1. WMo [C2/m], (100) surface, 4.4 Å film: PBEsol surface energy 3.22 J/m^2
2. ordered Ga0.25Al0.75N (010) [Cm], 7.8 Å thick layer: PBEsol surface energy 2.27 J/m^2
3. NbMo3Se8 [P-6m2], Ta substituting for Nb, 1 in 4: PBE+D3(BJ) cell parameter a 3.314 Å, cell length c 25.33 Å, average distance from the dopant site to its 6 nearest neighbors 2.569 Å, ΔV_atom/V_atom 0.036 %
4. baddeleyite-type TiO2 [P21/c], (010) surface, 4.9 Å film: RPBE electron affinity χ 3.38 eV; vs lab value: TiO2 (phase not stated): electron affinity = 4.1 eV (from conduction band minimum versus vacuum)
5. Mn3S2Se (010) [Immm], 4.9 Å thick layer: revPBE calculated band gap Eg 0.00 eV
6. SnHfSi2O8 [I-4m2]: PBEsol0 calculated max. energy gap near EF 5.018 eV, calculated highest occupied to lowest unoccupied eigenvalue gap 5.018 eV
7. AlGaInSb3 (11-20) [P3m1], 8.9 Å thick layer: HSE06 electron affinity χ 3.78 eV
8. orthorhombic tin monoselenide [Pnma], sheet, N = 3 layers: rev-vdW-DF2 electron affinity χ 3.79 eV; vs lab value: SnSe (orthorhombic (GeS-type, Pnma)): electron affinity = 4.03 eV ((100) face, photoemission plus optical absorption)
9. Sn2Pt2S7Se [Cm]: r2SCAN+D3(BJ) me* 0.52 m₀
10. HfNb3N4 [Imm2], (100) surface, 7.5 Å film: PET-OMat-S (machine-learned potential) surface energy 2.19 J/m^2
11. niobium, (110) film, approximately 12 Å thick, with Ag on the outermost Nb sites: WC calculated band gap Eg 0.00 eV
12. AgTe2Se [I4/mmm]: WC (remark: doubtful: it includes the strain energy of another functional's geometry) excess enthalpy over a mechanical mixture of Im-3m AgTe3 and Im-3m AgSe3 -24.60 meV per atom
13. VSnS3Se [P21/m], sheet, 1 layer: PBE+D3(BJ) calculated band gap Eg 0.00 eV
14. ordered Ge0.25Si0.75 [P1]: PBEsol cell parameter a 3.891 Å, lattice parameter b 6.728 Å, cell length c 10.28 Å
15. InGaSb2 [P3m1], (11-20) surface, 4.4 Å film: MACE-MPA-0 (machine-learned potential) surface energy 0.33 J/m^2
16. ZrHfSe3S3 [Pm], P incorporated on the S sublattice (site 3 of 3), 1 out of 12: PBE (remark: doubtful: the moment doesn't fit the electron count, so bands are partly filled on this k-mesh) calculated highest occupied to lowest unoccupied eigenvalue gap 0.000 eV